Simulation summary

r²SCAN predicts that Tl substituting for Pb in a sheet of PbZnSeTe (1 in 9) has a cell length a of 4.265 Å, a thickness between the outermost atoms of 5.055 Å, a doped-site bond distance d_avg, averaged over the 4 nearest neighbours of 2.826 Å and a relative variation of the area per atom of -0.040 %.
PBEsol predicts that Fe6BGe2 (space group P-62m, #189) has a cell length a of 6.225 Å and a lattice constant c of 2.942 Å.
HSE06 predicts that scheelite-type zirconium germanate has a cell length a of 4.862 Å and a lattice constant c of 10.55 Å. In experiments on it, a = 4.866, c = 10.55 Å.
r²SCAN gives Nb8RhCo2Sb4 (space group I-42m) a cell length a of 10.45 Å and a lattice constant c of 4.925 Å.
r²SCAN gives ordered CuAlS1.5Te0.5 (space group C2, #5) a cell length a of 12.06 Å, a unit-cell parameter b of 5.474 Å, a lattice constant c of 5.487 Å, a density ρ of 4.132 g/cc, a mean nearest-neighbor separation of 2.321 Å and an angle between the a and c axes of the conventional cell of 116.1 deg.
r²SCAN gives Sc2S3 (scandium(III) sulfide) (space group Fddd, #70) a cell length a of 7.416 Å, a unit-cell parameter b of 10.42 Å and a lattice constant c of 22.11 Å.
r²SCAN+D3(BJ) predicts that an arsenic-for-tellurium substitution (site 5 of 5) in ordered Bi2S0.5Te2.5 (space group P1, #1) (1 in 15) has a cell length a of 4.291 Å, a unit-cell parameter b of 7.461 Å, a lattice constant c of 10.55 Å, a doped-site bond distance d_avg, averaged over the 3 nearest neighbours of 2.844 Å and a relative change in volume per atom of -2.766 %.
PBEsol predicts that an aluminum-for-indium substitution in InGa2Sb3 (space group C2, #5) (1 in 6) has a cell length a of 7.807 Å, a unit-cell parameter b of 9.411 Å, a lattice constant c of 7.809 Å, a doped-site bond distance d_avg, averaged over the 10 nearest neighbours of 3.208 Å and a relative change in volume per atom of -0.958 %.